Calculated properties

Task: estimate the r2SCAN+rVV10 result for Y6Ni3Zn (R-3, #148) (nonmagnetic calculation).
Answer: formation energy -0.21 eV/atom

Q: What does r2SCAN+rVV10 give for K2Cu4S3 (P63/mcm, #193)?
A: The mean atomic volume is 21.7 A^3/atom.

Task: estimate the PBE result for Na2Cu4S3 (C2/m, #12).
Answer: mean atomic volume 16.9 A^3/atom
In the lab, it shows a volume of 16.50 Å³/atom (diffraction).

Task: estimate the r2SCAN result for YbNi4In (F-43m, #216).
Answer: shear modulus G 66 GPa and Young's modulus 171 GPa

Q: What does r2SCAN+rVV10 give for Ca3La2Sb4 (P63/mcm, #193)?
A: The density ρ is 4.94 g/cm3 and the atomisation energy per atom is 4.11 eV/atom.

Q: What does r2SCAN give for SrCuN (P42/mmc)?
A: The calculated E_gap is 0.00 eV.

Q: What does r2SCAN+U give for CoSiF8 (P-43m, #215)?
A: The calculated direct gap E_g^dir is 2.80 eV.

Task: estimate the r2SCAN result for Cs2PdBiAs (Ama2, #40).
Answer: density ρ 5.69 g/cm3, energy above the convex hull of competing phases 12 meV per atom and atomisation energy per atom 2.69 eV/atom

Task: estimate the r2SCANh result for Mg2SnP2Te (Cmc21, #36).
Answer: calculated E_gap 1.21 eV

Q: What does r2SCAN give for UHf2N2 (R-3m)?
A: The largest local moment is 1.54 μ_B, the μ_0M_s is 0.00 T, the absolute spin polarisation at the Fermi level is 0.0 % and the FM stabilisation energy against the most favourable competing order is -8 meV per magnetic atom.

Q: What does PBE give for Zn2(NH3)H(BH4)2(NH2) (P1, #1)?
A: The density ρ is 1.33 g/cm3, the energy above the convex hull of competing phases is 79 meV per atom and the atomisation energy per atom is 3.02 eV/atom.

Q: What does r2SCAN give for Pb2TiTcO6 (Pc, #7)?
A: The net magnetic moment μ is 0.00 μB per atom.